DFT results

At the DFT (r2SCAN) level, NaVS2 (space group R3m) (remark: doubtful: it includes the strain energy of another functional's geometry) shows a formation energy of -1.33 eV/atom.
At the DFT (LDA) level, Li5AgCl6 (space group C2/m) (+2% biaxial strain in the (010) plane) shows a d_max from Cl to its first coordination shell of 2.667 Å and a (010) out-of-plane strain of -1.524 %.
According to DFT-PBE, marcasite-type RuSb2 (space group Pnnm) (+1.5% biaxial strain in the (100) plane, other dimensions held) (remark: doubtful: the gap is so narrow that the bands may be crossed or inverted) has a computed Eg^dir of 0.460 eV. When unstrained RuSb2 (orthorhombic marcasite-type, Pnnm) is measured, the smallest direct gap is 0.79 eV (single crystal, along c, infrared reflectivity).
At the PET-OMat-S (machine-learned potential) level, Hf2Zr5N7 (space group C2/m) (+2.4% biaxial strain in the (010) plane, other dimensions held) shows a ΔE vs. the undeformed cell of 22.48 meV atom⁻¹ and a direction-averaged in-plane stress σip (positive for tension) of 12.02 GPa.
According to DFT-PBEsol, SrAl2ZrO6 (space group R32) (remark: doubtful) has a mh* (harmonic average over directions) of 1.923 m_e.
According to PET-OMAD-S+D3(BJ) (machine-learned potential), InGa3Se4 (space group Cm) (+0.75% uniaxial strain along [100]) has a ΔE vs. the undeformed cell of 0.194 meV atom⁻¹ and a σ_uniaxial (tensile > 0) of 0.337 GPa.
According to SevenNet-l3i5 (machine-learned potential), LaPb2NbO6 (space group P4/mmm) has a lowest Γ-point phonon frequency excluding acoustic modes (imaginary reported as negative) of -346.6 cm-1.
According to DFT (r2SCAN), rock-salt InAs has an atomic volume of 22.9 Å^3/atom. Experiment gives InAs (F-43m) a volume of 27.79 Å³/atom (diffraction).
According to HSE03, AgCrS2 (space group R3m) has a computed band gap of 1.52 eV.
According to LDA (VWN), TiNiSi2 (space group P4/mmm) (+2% biaxial strain in the (001) plane) has a DOS near EF (about ±0.2 eV) of 0.455 states/eV per atom and an avg. Fermi velocity vF of 4.370 10⁵ m/s.
At the DFT-PBE level, TaReMo2P4 (space group Pmm2) (+2% biaxial strain in the (001) plane, other dimensions held) shows a nearest-neighbor distance averaged over all atoms of 2.497 Å, a shortest P–X distance (X in the first shell) of 2.485 Å and a d_max from P to its first coordination shell of 2.550 Å.
At the r²SCAN+D3(BJ) level, Sc3B5N8 (space group P3m1) shows a crystal density of 3.125 g/cm^3, a nearest-neighbor distance averaged over all atoms of 1.756 Å, a lattice parameter a of 2.670 Å, a cell parameter along the c axis of 25.91 Å and a mean distance between the Sc site and its first-shell neighbors of 2.097 Å.
According to Tersoff (force field), C (space group R-3) has an atomic volume of 5.6 Å^3/atom. When C (Fd-3m) is measured, the volume is 5.67 Å³/atom (283 K, diffraction).
According to GW (G0W0 from PBE), LiZnN (space group F-43m) (+0.8% biaxial strain in the (110) plane) has a computed band gap of 1.33 eV. Experiment gives unstrained LiZnN (F-43m) a band gap of 1.98 eV (photoacoustic spectroscopy).
According to DFT-PBEsol, ZrTiO4 (space group Pc) has a shortest Ti–X distance (X in the first shell) of 1.835 Å and a d_max from Ti to its first coordination shell of 2.075 Å.
According to MACE-MPA-0 (machine-learned potential), In3GaN4 (space group P63mc) has an atomic volume of 14.9 Å^3/atom.
According to DFT-PBE, BaCaMn2O6 (space group P4/mmm) (remark: not the ground state) has a lattice parameter a of 5.480 Å, a cell parameter along the c axis of 3.836 Å, a crystal density of 5.525 g/cm^3, a nearest-neighbor distance averaged over all atoms of 2.083 Å, a shortest Ba–X distance (X in the first shell) of 2.740 Å and a d_max from Ba to its first coordination shell of 2.789 Å.
According to rev-vdW-DF2, SnZnTe2 (space group Pmn2_1) has a crystal density of 5.550 g/cm^3, a nearest-neighbor distance averaged over all atoms of 2.712 Å, a lattice parameter a of 4.341 Å, a lattice parameter b of 4.774 Å, a cell parameter along the c axis of 12.68 Å and a mean Sn-site bond distance (CN = 3) of 3.014 Å.
At the MACE-MPA-0 (machine-learned potential) level, SnWO5 (space group Amm2) (-2% biaxial strain in the (010) plane) shows an atomic volume of 14.1 Å^3/atom.
According to DFT (LDA), ZrSn4S10 (space group P-3m1) has a mh* (harmonic average over directions) of 0.933 m_e.
According to DFT-PBE, InGa4AsSb4 (space group R3m) (+1% biaxial strain in the (11-20) plane) has an atomic volume of 30.4 Å^3/atom.
According to MACE-MPA-0 (machine-learned potential), In4P2AsSb (space group Cm) has an isotropic shear modulus μ (Hill approximation) of 21.08 GPa and an E_Hill of 55.93 GPa.
At the DFT-PBEsol level, Ge5Si7 (space group Cm) (+1% biaxial strain in the (001) plane) shows an effective mass of electrons of 0.27 m_e.
According to PW91, GaInAsBi (space group R3m) has a lowest Γ-point phonon frequency excluding acoustic modes (imaginary reported as negative) of 33.77 cm-1.